Calculated properties

We ran DFT-PBEsol on Fe3Pt2Ni (P3m1) and found that its E_f is 0.01 eV per atom.
We ran DFT-PBEsol on AlIn5Sb6 (P31m) and found that its E_f is -0.07 eV per atom.
When MgAg2TeSe4 (Imma) is calculated with SevenNet-0 (machine-learned potential), the E_f is -0.31 eV per atom.
When TlSiP (R3m) is calculated with OFR2, the E_f is 0.17 eV per atom.
When TiMo3Se5Te3 (Cm) is calculated with rev-vdW-DF2, the E_f is -0.56 eV per atom.
Measurements on NbC (Fm-3m) find a formation enthalpy of -140.6 kJ/mol (298.15 K). When NbC (Immm) is calculated with MS0 (remark: doubtful: it includes the strain energy of another functional's geometry), the E_f is -0.50 eV per atom.
When YLuAl2O6 (P-3m1) is calculated with SCAN, the E_f is -3.62 eV per atom.
We ran DFT-PBEsol on CuSbF6 (P3m1) and found that its E_f is -1.98 eV per atom.
When SbAl3N4 (Cm) is calculated with RPA@r2SCAN, the E_f is -0.73 eV per atom.
Measurements on ZnMoO4 (P-1) find a formation enthalpy of -1139.7 kJ/mol. We ran DFT-HSE06 on ZnMoO4 (C2/c) (remark: doubtful: it includes the strain energy of another functional's geometry) and found that its E_f is -1.76 eV per atom.
When Tl2O6BrCl (R3m) is calculated with DFT-r2SCAN, the E_f is -0.30 eV per atom.
When La5Ag4Zn (P4/mmm) is calculated with DFT-PBEsol, the E_f is -0.24 eV per atom.
We ran MACE-MPA-0 (machine-learned potential) on Fe5PtPd4 (Cmmm) and found that its E_f is -0.09 eV per atom.
When BaFe2As4O14 (C2/c) is calculated with DFT-r2SCAN (remark: not the ground state; doubtful: it includes the strain energy of another functional's geometry), the E_f is -1.65 eV per atom.
We ran DFT-r2SCAN on TaNbCo3Ni3 (Amm2) and found that its E_f is -0.20 eV per atom.
When Sr2LuRuO6 (P4/mmm) is calculated with DFT-r2SCAN (remark: not the ground state), the E_f is -2.59 eV per atom.
In the lab, LaFeO3 (Pnma) shows a formation enthalpy of -1374 kJ/mol, or -2.848 eV/atom (298 K). We ran AM05 on LaFeO3 (R-3c) (remark: doubtful: it includes the strain energy of another functional's geometry) and found that its E_f is -2.57 eV per atom.
We ran rev-vdW-DF2 on NOFCl2 (P21/c) and found that its E_f is -0.14 eV per atom.
We ran AM05 on Ag9InSn2 (P-6m2) and found that its E_f is 0.07 eV per atom.
We ran MACE-MPA-0 (machine-learned potential) on SrAuCuGe2 (I-4m2) and found that its E_f is -0.42 eV per atom.
We ran mBEEF on TaW3Se6Te2 (P-6m2) (remark: doubtful: it includes the strain energy of another functional's geometry) and found that its E_f is -0.38 eV per atom.
We ran DFT-PBEsol on Zr4FeCu3 (Pmmm) and found that its E_f is -0.15 eV per atom.
We ran DFT-PBEsol on Sc5RuAu4 (P4/mmm) and found that its E_f is -0.79 eV per atom.
We ran DFT-PBEsol on Co4CdIn3 (P4/mmm) and found that its E_f is 0.16 eV per atom.